Compound  Symmetry  System  Method  Remark  Result  experiment
Sr₃Sc₂Au₂O₅Se₂  I4/mmm  -  r2SCAN  -  formation enthalpy -2.5 eV per atom  -
MoGeP  P4/nmm  -  r2SCAN  without LO-TO splitting  highest Γ-point phonon frequency 349 cm^-1  -
CdHg₂Zn₂Te₅  R3m  -  PET-OMat-S (machine-learned potential)  -  single-crystal elastic constant C44 13.86 GPa; Voigt-Reuss-Hill Poisson ratio ν_VRH 0.314; longitudinal wave speed c_L in a polycrystal 3.002 km/s; transverse wave speed c_T in a polycrystalline solid 1.563 km/s; elastic Debye temperature θ_D 161.1 K  -
L12 FePt3  Pm-3m  +3% uniaxial strain along [110]  PBEsol+DMFT  not the ground state  maximum dynamically screened moment of a d shell in the paramagnetic state 2.925 μ_B; max. d-shell μ_inst 3.059 μ_B  -
Sc₃Ru₂Cu  P4/mmm  -  r2SCAN  -  phonon contribution to the basal-plane electrical resistivity at 300 K 11.13 uOhm cm; phonon-limited resistivity along the c axis at 300 K 8.602 uOhm cm; electron-phonon coupling strength λ 0.222; electron MFP at 300 K 13.74 nm  -
Ca₂LiO₂Br  R3̄m  -  r2SCAN  -  hole effective mass (harmonic mean over directions) 1.064 m_0  -
silver aluminium sulfide (AgAlS₂)  Pna2₁  -  HSE06  -  computed bandgap energy 3.3 eV  AgAlS2 (chalcopyrite, I-42d): band gap = 3.13 eV
In₅Al₂P₄As₃  R3m  biaxial ε_∥ = +0.8%, (0001) plane  r2SCAN+D4  -  E_strain 1.464 meV atom⁻¹; mean biaxial stress (tension positive) 1.159 GPa  -
dicesium plutonium hexachloride (Cs₂PuCl₆)  P3̄m1  biaxial ε_∥ = +0.8%, (112̄0) plane  PBEsol  -  atomic volume 32 Å3/atom  unstrained Cs2PuCl6 (P-3m1): volume = 32.26 Å³/atom (diffraction)
MgBe₂Zn₂Te₅  R3m  -  PET-OMAD-S (machine-learned potential)  -  Voigt–Reuss–Hill shear modulus 23.08 GPa; aggregate Young's modulus Y (VRH) 59.74 GPa; single-crystal elastic constant C11 82.45 GPa; single-crystal elastic constant C12 30.23 GPa; single-crystal elastic constant C13 27.63 GPa; single-crystal elastic constant C33 100.7 GPa  -
ScAlCO  P63mc  +0.8% uniaxial strain along [1-100]  PBEsol  -  atomic volume 12 Å3/atom  unstrained ScAlCO (R-3m): volume = 11.55 Å³/atom (293 K, diffraction)
Cd₂Br₃Cl₃  C2  at 0.5 GPa  vdW-DF-cx  -  computed lowest direct band-gap energy E_dir 2.553 eV  -
VPt  P4/mmm  biaxial ε_∥ = +4.5%, (100) plane  PET-OMat-S (machine-learned potential)  without LO-TO splitting  highest Γ-point phonon frequency 168 cm^-1  -
CaYTiPt₂  I4̄m2  at the lattice parameters of CaScTiPt₂  r2SCAN  -  density of states N(E) averaged over approximately E_F ± 0.2 eV 0.747 states/eV per atom; polarization-averaged intraband plasma energy 2.894 eV; ab-plane unscreened plasma frequency 2.898 eV; intraband plasma energy for polarisation parallel to the c axis 2.887 eV; direction-averaged ρλ 17.16 10⁻¹⁶ Ω m²; in-plane ρ_0 × λ (⊥ c) 17.30 10⁻¹⁶ Ω m²  -
NaCuZnSnSe₄  I4̄  -  PET-MAD-S 1.6 (machine-learned potential)  -  single-crystal elastic constant C44 18.59 GPa; Voigt-Reuss-Hill Poisson ratio ν_VRH 0.371; longitudinal wave speed c_L in a polycrystal 3.675 km/s; transverse wave speed c_T in a polycrystalline solid 1.665 km/s; elastic Debye temperature θ_D 189.5 K  -
MoRu  Pm3̄m  -  v2-sregTM  doubtful  net magnetic moment μ 0.5 μB per atom  -